Calculated properties

## Ti-Mo-Al compound Ti$_3$MoAl$_8$ (Imm2, #44), -3% biaxial strain parallel to (001)
EAM (force field) results
energy relative to the unstrained cell: 6.856 meV/atom
mean in-plane stress, positive in tension: -2.374 GPa

## AuGaNCl (R3m, #160)
PET-OMAD-S (machine-learned potential) results
remark: without LO-TO splitting
highest zone-center phonon frequency: 615 cm⁻¹

## hafnium zirconium oxide (HfZrO$_4$) (P2$_1$/m, #11), +6.75% [100]/[010] shear strain
DFT (PBE) results
calculated smallest direct gap: 4.192 eV

## antiperovskite Sr3SnO (Pm-3m)
DFT (PBEsol) results
volume: 26.5 Å³ per atom

## wurtzite AlAs
DFT (LDA) results
bulk modulus: 76 GPa
observed: AlAs (zincblende, F-43m): bulk modulus 74 GPa

## Ir-Cu compound IrCu (P4/mmm, #123)
LDA (VWN) results
resistivity times mean free path, ρλ (in the basal plane): 4.018 10⁻¹⁶ Ω m²
resistivity times mean free path, ρλ (along c): 5.425 10⁻¹⁶ Ω m²

## cesium cobalt bromide (Cs$_3$CoBr$_5$) (I4/mcm, #140)
DFT (r2SCAN) results
density: 3.999 g/cm³
mean distance to the nearest neighbour: 2.957 Å
lattice constant a: 9.679 Å
lattice constant c: 15.20 Å
mean distance from the Co site to its 4 nearest neighbours: 2.394 Å
observed: a = 9.619, c = 15.163 Å (tetragonal, Cs3CoCl5 type)

## L12 FeNi$_3$ (Pm$\bar{3}$m, #221)
DFT (PBEsol) results
lattice constant a: 3.488 Å
density: 9.079 g/cm³
mean distance to the nearest neighbour: 2.466 Å
observed: a = 3.545 Å (AuCu3 I type (L1_2))

## epsilon-FeSi (P213), -3% uniaxial strain along [001]
DFT (PBEsol) results
remark: doubtful: the gap is so narrow that the bands may be crossed or inverted
calculated smallest direct gap: 0.131 eV
observed: unstrained FeSi (cubic FeSi (B20), P213): smallest direct gap 0.07 eV (single crystal, 7 K, spectroscopic ellipsometry)

## palladium nickel silicide (PdNi$_3$Si$_4$) (Pm, #6), ε_[001] = -1%, uniaxial
DFT (PBEsol) results
longest distance from Si to its first shell of neighbours: 2.763 Å
mean transverse strain: 0.331 %

## tungsten molybdenum sulfide (WMoS$_4$) (Pmma, #51)
rev-vdW-DF2 results
calculated smallest direct gap: 1.475 eV
observed: WMoS4 (alloy, P63/mmc): smallest direct gap 1.92 eV (80 K, reflectance)

## LiAsBr$_4$ (C2/m, #12)
DFT (LDA) results
calculated smallest direct gap: 2.139 eV

## Mg2CdZnO4 (P4/mmm)
PBE+D3(BJ) results
formation energy: -1.92 eV per atom

## niobium titanium oxide (NbTi$_3$O$_8$) (P2/m, #10)
LAK results
calculated band gap: 0.00 eV

## GaAlAsSb (P3m1, #156), +1% biaxial strain parallel to (0001)
DFT (LDA) results
strain normal to the (0001) plane: -0.429 %

## WSSe (P$\bar{6}$m2, #187), +2% biaxial strain parallel to (0001)
PBE+D3(BJ) results
volume: 19.2 Å³ per atom

## Co-Pt-Al compound CoPtAl$_2$ (P4/mmm, #123), +1% biaxial strain parallel to (001)
optB86b-vdW results
density of states within about 0.2 eV of the Fermi level: 0.368 states/eV per atom
mean Fermi velocity: 6.113 10⁵ m/s
spin polarisation near the Fermi level: 19.49 %
largest spin moment on one atom: 0.745 μB

## Cd$_5$SnS$_5$Se (P3m1, #156), under an applied pressure of 0.5 GPa
r2SCAN+rVV10 results
remark: doubtful
hole mass (harmonic mean over directions): 0.447 m_e

## Nb-Mo-Cu compound NbMoCu$_6$ (P$\bar{6}$m2, #187), under an applied pressure of 4 GPa
DFT (r2SCAN) results
volume: 12.7 Å³ per atom

## CdSnPSb (R3m, #160)
PBE+D3(BJ) results
bulk modulus: 44 GPa

## Al$_3$As$_2$Sb (I$\bar{4}$m2, #119)
DFT (r2SCAN) results
remark: doubtful
mean electron effective mass: 0.34 electron masses

## hafnium vanadium nitride (Hf$_2$VN$_3$) (P$\bar{3}$m1, #164)
DFT (LDA) results
density of states within about 0.4 eV of the Fermi level: 0.488 states/eV per atom

## MgAgP (P-62m)
PET-OMat-S (machine-learned potential) results
volume: 17.7 Å³ per atom

## VSnSe$_3$S, 2D sheet, strained -1.6% along both in-plane axes
RPBE results
density of states within about 0.2 eV of the Fermi level: 0.461 states/eV per atom
spin polarisation near the Fermi level: 59.74 %
largest spin moment on one atom: 1.026 μB